Simulation summary

Within DFT-r2SCAN, neutral nitrogen in an interstitial position in Ir2InO6 in #162 (27-atom supercell) is found to have a density of states within about 0.4 eV of the Fermi level of 0.430 states/eV per atom, a spin polarisation near the Fermi level of -35.73 %, a net spin moment of the cell of 5.962 μB and a largest spin moment on one atom of 0.738 μB. Within DFT (LDA), tin at the indium position (site 1 of 2) in In2Al4P5As in #156 (25% Sn doping) (remark: doubtful) is found to have a net spin moment of the cell of 0.222 μB and a largest spin moment on one atom of 0.041 μB. Within HSE06+D3, LaBiO2IBr in #44 is found to have a mean distance from Br to its 17 nearest neighbours of 3.797 Å. The (11-20) surface of Ga2AlB2As5 in R3m (5.6 Å film) was studied in DFT-HSE06 (remark: doubtful: it includes the strain energy of another functional's geometry), where its surface energy equals 0.65 J/m2. GaSe in #225 was studied in optB88-vdW, where its volume equals 21.7 Å³/atom. As measured, GaSe (P63/mmc) has a volume of 24.13 Å³/atom (diffraction). Na substituting for Sr in Sr2AgAuO4 in C2/m (1 in 6) was studied in DFT-HSE06, where its calculated widest gap near the Fermi level equals 2.372 eV and its calculated gap between filled and empty levels equals 0.000 eV. Within HISS, a Cu2GeO3(010) slab in #9 (10.6-Å-thick slab) is found to have a calculated band gap of 2.38 eV. Within DFT-HSE06, a neutral copper vacancy in Hf2TiCu4Si4 in #12 (33-atom supercell) is found to have a density of states within about 0.4 eV of the Fermi level of 0.314 states/eV per atom. Ag3AuSb4Te4 in #8 was studied in DFT-PBEsol, where its density equals 7.922 g/cm³, its mean distance to the nearest neighbour equals 2.791 Å, its lattice constant a equals 20.31 Å, its lattice constant b equals 4.469 Å, its lattice constant c equals 7.493 Å and its β of the conventional cell equals 110.7 °. a Cs2TcBr4I2(100) slab in #139 (7.8-Å-thick slab) was studied in HISS, where its density of states within about 0.2 eV of the Fermi level equals 0.538 states/eV per atom. The (001) surface of ScPtGe in Pnma (3.7 Å film) was studied in WC, where its work function equals 2.97 eV. Within DFT-r2SCAN, the (101) surface of Rh2Co3 in I4/mmm (7.7 Å film) (remark: doubtful: it includes the strain energy of another functional's geometry) is found to have a surface energy of 2.37 J/m2.